| Formula | Symmetry | System | Method | Remark | Result | observed |
|---|---|---|---|---|---|---|
| titanium iron boride TiFeB2 | Amm2 | - | DFT-r2SCAN | - | atomic volume 9 Å³/atom | - |
| V4CN3 | Pmm2 | - | PBEsol+SOC | - | density of electronic states g(E) within roughly 0.2 eV on either side of the Fermi level 0.592 states/eV per atom | - |
| 4H-SiC | P63mc | +4.5% shear strain between [0001] and [1-100] | PET-OMat-S (machine-learned potential) | without LO-TO splitting | highest Γ-point phonon frequency 901 cm^-1 | unstrained SiC (3C (zinc blende), F-43m): highest zone-centre phonon = 797.5 cm⁻¹ (292 K, FTIR reflectance) |
| hafnium niobium nitride HfNb3N4 | I4/mmm | - | DFT-HSE06 | - | computed Eg 0.0 eV | - |
| Lu2Cl3I3 | P-6 | - | PET-MAD-S 1.6 (machine-learned potential) | - | softest optical mode frequency at q = 0 (negative if unstable) 37.55 cm^-1 | - |
| Pt7Ag intermetallic | Fm-3m | - | DFT-PBEsol | without LO-TO splitting | highest Γ-point phonon frequency 218 cm^-1 | - |
| V3Mn6ZnCd2 intermetallic | Cmmm | - | DFT-PBEsol | doubtful | bulk elastic modulus 149 GPa | - |
| γ-WO3 | - | uniaxial strain ∥ [100]: -3% | DFT-r2SCAN | - | lattice parameter along the a axis 7.267 Å; length of lattice vector b 7.423 Å; lattice constant c 10.74 Å; volumetric mass density 7.367 g/cm³; average nearest-neighbor distance 1.791 Å; shortest W nearest-neighbour distance 1.748 Å | WO3 (monoclinic, P21/c): a = 7.297, b = 7.528, c = 7.68 Å (powder, P21/n setting, XRD Rietveld refinement, on the paper's own axes); unstrained WO3 (P21/c): density = 7.16 g/cm³ |